Simulation summary

With HSE06 with spin-orbit coupling, we obtain for beta-mercury diiodide an E_g^dir − E_g (HSE06+SOC) of 0.20 eV and a valley splitting at the valence band maximum (HSE06) of 0.000 meV.
Calculations on chromium oxide bromide [Pmmn] with r2SCAN+U+rVV10 yield a V/N of 17.4 Å³ per atom. As measured, CrOBr (Pmmn) has a volume of 17.40 Å³/atom (diffraction).
Calculations on RhPS [Pca21] with DFT-r2SCAN yield a theoretical energy gap of 1.63 eV.
Calculations on BaSrNp2N6 [I222] with DFT-r2SCAN yield a theoretical energy gap of 0.61 eV.
Calculations on Li2CdZnF6 [R-3] with DFT-r2SCAN yield a ΔH_f of -2.74 eV per atom.
Calculations on NaTl6 [P-6m2] with DFT-r2SCAN yield a frequency of the highest optical mode at q = 0 neglecting LO–TO splitting of 113 cm⁻¹, a wavenumber of the softest optical phonon of 13 cm⁻¹ and a frequency ω for in-phase motion of sodium and its periodic copies of 84 cm⁻¹.
With a learned potential, quasi-harmonic to first order, on a structure that the potential relaxed and DFT didn't, we obtain for ScCoB4 [Pbam] a thermal expansion coefficient along the c axis at 300 K from a machine-learned potential of 10.2 ×10⁻⁶ K⁻¹.
With DFT-PBEsol, we obtain for CaPdAs [I41md] a V/N of 20.9 Å³ per atom.
Calculations on Ba9NiCu2Si15 [P-62m] with DFT-r2SCAN yield a crystallographic density D_x of 4.53 g cm⁻³, an energy relative to the most stable decomposition products of 3 meV per atom, a cohesion energy of 4.23 eV per atom and a DOS(E_F) of 0.42 per eV per atom.
Calculations on Ti2In12N [P-3m1] with r2SCAN+rVV10 yield a magnetization M of 0.00 Bohr magnetons per atom.
Calculations on YNbCo2Ge2Si2 [Immm] with DFT-r2SCAN yield a minimum plasma frequency over all directions of 2.11 eV, a max. eigenvalue of the ω_p tensor of 3.02 eV, a ρ × λ of 23.9 10⁻¹⁶ Ω m², a product of bulk resistivity and mean free path along the most favourable axis of 17.8 10⁻¹⁶ Ω m², a ρ × λ (worst-case axis) of 38.3 10⁻¹⁶ Ω m² and a square root of the Fermi-surface average of v_F² of 3.30 10⁵ m/s.
Calculations on zinc squarate [I-4] with DFT-HSE06 yield a theoretical smallest direct gap of 3.95 eV.